Simulation summary

Within PBEsol+SOC, MnNaSb in P4/nmm, no. 129 (ε_[100] = -1.5%, uniaxial) is found to have a largest spin moment on one atom of 4.007 μB and a largest orbital moment on one atom, in size of 0.039 μB. Experiment gives unstrained MnNaSb (P4/nmm) an ordered moment of 4.08 μB (for Mn, at 24 K, by neutron diffraction). Within HISS, Ga6InP7 in R3m, no. 160 (pressurized to 2 GPa) is found to have a computed band gap of 2.17 eV. Within SCAN+rVV10, PtSnS2Se2 in P-6m2, no. 187 is found to have a density of states within about 0.2 eV of the Fermi level of 0.401 states/eV per atom. nitrogen (N) in P6_3/mmc, no. 194 was studied in PBEsol+D3(BJ), where its volume equals 21.1 Å³ per atom. Within DFT (PBEsol), Li2ZnBr3Cl in Cm is found to have a transverse speed of sound in a polycrystal of 1.385 km/s and an elastic Debye temperature of 156.6 K. TiMn2CdO6 in R3, no. 146 (lattice fixed to that of CdMn2SnO6) was studied in MACE-MPA-0 (machine-learned potential) (remark: without LO-TO splitting), where its highest zone-center phonon equals 579 cm⁻¹. Within HSE06+D3, C2BiO3 in C2/m, no. 12 (biaxially strained by -0.8% in the (100) plane) (remark: without LO-TO splitting) is found to have a highest zone-center phonon of 1888 cm⁻¹. α-vanadium pentoxide (biaxially strained by -1% in the (001) plane) was studied in DFT (PBEsol), where its computed smallest direct gap equals 2.168 eV. When unstrained V2O5 (Pmmn) is measured, the smallest direct gap is 2.3 eV (powder, diffuse reflectance). Within DFT (PBEsol), MgGa2Se4 in P-42m is found to have a shear modulus (Hill average) of 19.57 GPa, a Young's modulus (Hill average) of 50.57 GPa, an elastic constant C11 of 62.66 GPa, an elastic constant C12 of 45.19 GPa and an elastic constant C13 of 26.84 GPa. Within PBEsol on HSE06 bands + spin-orbit coupling, platinum disulfide (PtS2) in P6_3mc, no. 186 is found to have a hole mobility at 300 K (in the basal plane) of 40.44 cm²/(V s), a hole mobility at 300 K (along c) of 43.80 cm²/(V s), a hole mobility at 300 K (in the strained plane, on average) of 40.44 cm²/(V s) and a hole mobility at 300 K (normal to the strained plane) of 43.80 cm²/(V s). Within rVV10, I in P2/c (-1% biaxial strain in the (001) plane) is found to have a lowest optical phonon at the zone centre (negative if imaginary) of 27.16 cm⁻¹. Within GW (G₀W₀@HSE06), ordered Cd0.25Hg0.25Zn0.5S in Cm, no. 8 (under uniaxial strain of +1.5% in the [010] direction, other dimensions fixed) is found to have a computed smallest direct gap of 2.336 eV. Fe2MnMo3W3Nb3 in Imm2, no. 44 was studied in hybrid DFT (HSE06), where its magnetic moment equals 0.47 μB per atom. Within hybrid DFT (HSE06), CuYSTe in R-3m, no. 166 is found to have a formation energy of -1.37 eV per atom. Within hybrid DFT (HSE06), ordered ZnSe0.125Te0.875 in P3m1, no. 156 ((10-10) biaxial strain, ε∥ = -3%, ε⊥ = 0) is found to have a lowest optical phonon at the zone centre (negative if imaginary) of 20.00 cm⁻¹. ZrLi2KCsSe4 in P2, no. 3 (ε_[100] = -2%, uniaxial) was studied in DFT (PBEsol), where its energy relative to the unstrained cell equals 1.152 meV/atom and its uniaxial stress, positive in tension equals -0.629 GPa. Within r2SCAN+D4, LaInF6 in Fm-3m is found to have a static dielectric constant of 6.0. Within DFT-LDA, CuRb3I2 in Immm, no. 71 (biaxially strained by +1.5% in the (001) plane) (remark: without LO-TO splitting) is found to have a highest zone-center phonon of 91 cm⁻¹. Within DFT (PBEsol), Ga2AlBN4 in P-42m is found to have a transverse speed of sound in a polycrystal of 5.267 km/s and an elastic Debye temperature of 819.0 K. Ga2CuLiSe4 in I-4, no. 82 was studied in DFT-LDA, where its computed smallest direct gap equals 0.853 eV. Within DFT (r2SCAN), ZnIn2S2Se2 in C2 is found to have a formation energy of -0.79 eV per atom. Within r2SCAN+SOC, Sn3AgAu4 in Pmm2, no. 25 is found to have a volume of 22.0 Å³ per atom. Within BLYP, cupric oxide (CuO) in P4_2/mmc, no. 131 (lattice fixed to that of AgO) is found to have a lowest optical phonon at the zone centre (negative if imaginary) of 100.6 cm⁻¹. Within hybrid DFT (HSE06), InZrLiCa in F-43m, no. 216 is found to have a computed band gap of 0.00 eV.